DFT results

Calculations on ThMn12-type titanium beryllide with BEEF-vdW yield a lattice constant a of 7.317 Å and a c lattice constant of 4.158 Å. As measured, it has a = 7.35, c = 4.19 Å (D2b, alternative cell to larger D2a cell).
Calculations on Tm2CdS4 (space group Fd-3m) (on the r2SCAN structure) with mTASK (remark: 4f levels left out) yield a calculated minimum direct energy gap of 2.57 eV. As measured, it has a band gap of 2.4 eV (spinel).
With BEEF-vdW, we obtain for thorium oxytelluride (space group P4/nmm) (remark: it relaxed far from the starting structure) a lattice constant a of 4.056 Å and a c lattice constant of 8.974 Å. In the lab, ThOTe (P4/nmm) shows a = 4.117, c = 7.529 Å (100 K, diffraction).
Calculations on Sn2Ta2O7 (space group Fd-3m) (on the r2SCAN structure) with an optimally tuned hybrid with spin-orbit coupling yield a calculated band gap of 2.88 eV.
With PBE, we obtain for zincblende gallium(III) phosphide a ΔEf of -0.43 eV atom⁻¹. In experiments on it, the formation enthalpy is -102 kJ/mol, or -0.529 eV/atom (cubic).
With BLYP, we obtain for cubic sodium chlorate a ΔEf of -0.58 eV atom⁻¹. Measurements on it find a formation enthalpy of -365.8 kJ/mol (cubic).
With QSGW with the vertex, we obtain for defect chalcopyrite CdGa2S4 (space group I-4) (on the r2SCAN structure) a calculated band gap of 3.84 eV. As measured, it has a band gap of 3.44 eV (defect chalcopyrite, 298 K).
With r2SCANh, we obtain for PrRu4P12 (space group Im-3) a cell volume per atom of 15.4 Å^3/atom.
With HSE06, we obtain for cesium silver antimony chloride double perovskite (space group Fm-3m) a lattice constant a of 10.798 Å. As measured, Cs2AgSbCl6 (Fm-3m) has a = 10.701 Å (powder X-ray diffraction).
Calculations on V2GeC (space group P63/mmc) with optB86b-vdW yield a bulk modulus B of 189 GPa. Experimentally, it has a bulk modulus of 165 GPa (MAX phase).
Calculations on B6O (space group R-3m) with B3LYP yield a C33 of 478 GPa, a C44 of 193 GPa and a C66 of 250 GPa.
With r2SCAN+rVV10, we obtain for Cu2CdSiS4 (space group Pmn21) a calculated band gap of 1.45 eV. In the lab, it shows a band gap of 2.45 eV (wurtz-stannite, 300 K, indirect).
Calculations on ZnS2 (space group Pa-3) with r2SCANh yield a cell volume per atom of 17.5 Å^3/atom.
With SCAN, we obtain for HfAu2 (space group I4/mmm) a ΔEf of -0.76 eV atom⁻¹.
Calculations on RbPb2Cl5 (space group P21/c) with B3LYP yield a calculated minimum direct energy gap of 4.88 eV. In the lab, RbPb2Cl5 (P21/c) shows a band gap of 4.83 eV (monoclinic).
With PBE0, we obtain for IrSn2 (space group Fm-3m) a ΔEf of -0.38 eV atom⁻¹.